DFT results

Task: estimate the r²SCAN result for Ta2WIr (P4/mmm, no. 123).
Answer: calculated band gap 0.00 eV

Q: What does LDA give for L21 HfNi2Sn?
A: The volume is 14.4 Å³ per atom.
In experiments on HfNi2Sn (Fm-3m), the volume is 15.19 Å³/atom (diffraction).

Task: estimate the PBE result for La3LuS4 (Pm-3m).
Answer: volume 24.3 Å³ per atom

Task: estimate the PBEsol result for NiCu2Pt (F-43m, no. 216).
Answer: lowest optical phonon at the zone centre (negative if imaginary) 145.5 cm⁻¹

Task: estimate the r²SCAN result for LiAu5 (F-43m, no. 216).
Answer: density 14.50 g/cm³, mean distance to the nearest neighbour 2.874 Å, lattice constant a 7.688 Å and mean distance from the Li site to its 16 nearest neighbours 3.223 Å

Q: What does LDA give for GaAlO3 (R3m, no. 160) ((0001) in-plane biaxial strain of +1%) (remark: doubtful: it relaxed to a cell whose proportions differ from the given one's by over 8%)?
A: The electron effective mass is 0.31 electron masses.

Q: What does HSEsol give for NaNCO (R3m, no. 160) ((0001) in-plane biaxial strain of +1.2%)?
A: The calculated smallest direct gap is 6.060 eV.

Q: What does GFN1-xTB (tight binding) give for zinc-blende SiGe?
A: The hole mass (harmonic mean over directions) is 0.209 m_e.

Q: What does r²SCAN give for fluorite-type NbH2 (Fm-3m) (-2.4% uniaxial strain along [001]) (remark: without LO-TO splitting)?
A: The highest zone-center phonon is 1311 cm⁻¹.

Q: What does PBEsol give for Pt5GaP (P4/mmm, no. 123)?
A: The volume is 14.9 Å³ per atom.

Q: What does PBEsol give for GaN?
A: The elastic constant C33 is 383.9 GPa, the elastic constant C44 is 91.13 GPa, the Poisson's ratio (Hill average) is 0.263, the Vickers hardness (empirical estimate) is 16.14 GPa, the longitudinal speed of sound in a polycrystal is 7.376 km/s and the transverse speed of sound in a polycrystal is 4.182 km/s.
Measurements on it find a C33 of 398 GPa (wurtzite), a C44 of 105 GPa (wurtzite, single crystal, bulk), a Poisson's ratio of 0.183 (298 K), a Vickers hardness of 12 GPa, a longitudinal speed of sound of 7.799 km/s (single crystal, average of measured single-crystal elastic constants) and a transverse speed of sound of 4.444 km/s (single crystal, average of measured single-crystal elastic constants).

Q: What does PET-OMat-S (machine-learned potential) give for GaAlSb2 (P-4m2)?
A: The elastic constant C44 is 37.54 GPa, the Poisson's ratio (Hill average) is 0.245, the Vickers hardness (empirical estimate) is 4.462 GPa, the longitudinal speed of sound in a polycrystal is 4.321 km/s, the transverse speed of sound in a polycrystal is 2.511 km/s and the elastic Debye temperature is 266.6 K.
As measured, Al0.5Ga0.5Sb (alloy, F-43m) has a Knoop hardness of 335 kgf/mm², or 3.29 GPa (polycrystal).

Q: What does PW91 give for beta-SrBr2?
A: The volume is 34.4 Å³ per atom.
Experiment gives SrBr2 (P4/n) a volume of 32.08 Å³/atom (diffraction).

Q: What does LDA give for SnBr4 (I4/mmm, no. 139)?
A: The volume is 29.4 Å³ per atom.
As measured, SnBr4 (P21/c) has a volume of 38.96 Å³/atom (diffraction).

Task: estimate the PBEsol+D3(BJ) result for GaBP2 (P3m1, no. 156).
Answer: shear modulus (Hill average) 78.69 GPa, Young's modulus (Hill average) 192.5 GPa, elastic constant C11 215.5 GPa, elastic constant C12 55.33 GPa, elastic constant C13 47.63 GPa and elastic constant C33 326.2 GPa

Task: estimate the PBEsol result for δ-WN (lattice fixed to that of WC).
Answer: density of states within about 0.2 eV of the Fermi level 0.495 states/eV per atom and mean Fermi velocity 7.116 10⁵ m/s